Simulation summary

Formula  Symmetry  Case  Functional  Remark  Result  observed
Pb2YNbO6  C2/m  -  LMBJ  -  harmonic mean of the directional hole effective masses 0.869 m0  -
monoclinic Ni<sub>2</sub>PtCo<sub>3</sub>FeMn  P2/m  -  rVV10  -  electronic DOS in a window of about ±0.2 eV centered on the Fermi energy 1.203 states/eV per atom; near-E<sub>F</sub> spin polarization -3.10 %; largest on-site spin moment 2.806 μB  -
D022 NbPd3  I4/mmm  -1.2% biaxial strain in the (001) plane  PET-MAD-S 1.6 (machine-learned potential)  -  average volume per atom 15.1 Å³/atom  unstrained NbPd3 (I4/mmm): volume = 14.90 Å³/atom (diffraction)
rhombohedral AuK<sub>2</sub>Rb<sub>3</sub>Sb<sub>2</sub>  R-3m  -  LDA  doubtful: it includes the strain energy of another functional's geometry  formation enthalpy -0.53 eV per atom  -